Computed values

| Formula | Symmetry | Case | Functional | Remark | Result | measured |
|---|---|---|---|---|---|---|
| RbGaPH | P63mc | - | DFT (r2SCAN) | - | ε(0) 8.7 | - |
| rutile tin(IV) oxide | P42/mnm, tetragonal | - | DFT (r2SCAN) | - | bulk modulus B0 208 GPa | bulk modulus 212.3 GPa (single crystal, 298 K, ultrasonic pulse superposition) |
| Pd2Cl5F3 | Cm | - | r²SCAN+SOC | - | calculated energy band gap 0.39 eV | - |
| Ti2V3Mn | R-3m | - | DFT (r2SCAN) | - | lowest zone-center optical phonon frequency (negative if imaginary) 167.3 cm-1 | - |
| Al3NAs2 | I-4m2, tetragonal | +3% biaxial strain in the (001) plane | DFT (LDA) | - | calculated energy band gap 0.75 eV | - |
| AlBN2 | P-4m2, tetragonal | at 6 GPa | DFT (r2SCAN) | - | unit-cell parameter a 2.777 angstrom; lattice parameter c 8.151 angstrom; ρ 3.477 g/cm^3; average nearest-neighbor distance 1.701 angstrom; shortest center-to-vertex distance in the Al coordination polyhedron 1.817 angstrom; maximum first-shell bond length around aluminum 1.824 angstrom | - |
| TiW5Si4 | P4/mmm | - | DFT-PBEsol | - | ΔEf -0.01 eV per atom | - |
| kesterite-type copper zinc tin sulphide | - | +3.6% biaxial strain in the (001) plane, other dimensions held | r²SCAN+SOC | - | energy relative to the unstrained structure 24.35 meV per atom; avg. in-plane stress (+ = tension) 5.038 GPa | - |
| MgTiCu4 | F-43m | - | DFT (r2SCAN) | - | electronic density of states near the Fermi level (within about 0.2 eV) 0.520 states/eV per atom | - |
| SrHfO3 | R-3c | - | vdW-DF3-opt1 | - | V/N 13.6 Å³/atom | - |
| CsRbSn2O3 | R-3m | -2.4% biaxial strain in the (10-10) plane | DFT (r2SCAN) | - | V/N 24.1 Å³/atom | - |
| Cu2ZrSc | P4mm, tetragonal | - | DFT (r2SCAN) | - | V/N 17.2 Å³/atom | - |
| cadmium silicon diphosphide chalcopyrite | - | - | DFT (r2SCAN) | - | second-order elastic constant C44 58.57 GPa; highest zone-center phonon frequency of the computed cell 477.9 cm-1; Hill-averaged Poisson ratio 0.280; longitudinal sound speed in the polycrystalline material 5.967 km s⁻¹; transverse sound velocity vt of the polycrystalline aggregate 3.297 km s⁻¹; Debye temperature from elastic constants 394.9 K | Debye temperature 282 K (chalcopyrite) |
| HfTiV4 | F-43m | - | DFT-PBEsol | without LO-TO splitting | highest optical phonon frequency at Γ 297 cm-1 | - |
| Ac3K2CsTe6 | C2/m, monoclinic | - | DFT (r2SCAN) | - | ρ 5.245 g/cm^3; average nearest-neighbor distance 3.421 angstrom; unit-cell parameter a 8.449 angstrom; cell parameter along the b axis 14.63 angstrom; lattice parameter c 8.948 angstrom; conventional unit-cell parameter β 108.4 ° | - |
| half-Heusler IrTiAs | - | at 2 GPa | SevenNet-0 (machine-learned potential) | - | lowest zone-center optical phonon frequency (negative if imaginary) 147.4 cm-1 | - |
| Nb3ZrC4 | Pm-3m, cubic | - | optB88-vdW | - | ΔEf -0.73 eV per atom | - |
| BiIn4Sb3 | P-43m, cubic | +1.6% uniaxial strain along [001] | MACE-MPA-0 (machine-learned potential) | without LO-TO splitting | highest optical phonon frequency at Γ 168 cm-1 | - |
| Mg3CdO4 | P-43m | - | DFT (r2SCAN) | - | conduction-band effective mass 0.31 m_0 | - |
| Cu2CaSiS4 | I-42m, tetragonal | +1.6% uniaxial strain along [100] | r²SCAN+D3(BJ) | - | ε(0) 10.4 | - |
| MoWS3Te | P3m1, trigonal | - | DFT-PBEsol | doubtful: it includes the strain energy of another functional's geometry | ΔEf -0.69 eV per atom | - |
| La2Cu2GeGa | P-6m2 | - | SG4 | - | ΔEf -0.55 eV per atom | - |
| GeSi7 | I-42m | +1% biaxial strain in the (001) plane | GFN1-xTB (tight binding) | - | energy relative to the unstrained structure 1.752 meV per atom; avg. in-plane stress (+ = tension) 1.244 GPa | - |
| Cd2BeSTe2 | P63mc, hexagonal | - | PET-OMat-S+D3(BJ) (machine-learned potential) | - | ΔEf -0.43 eV per atom | - |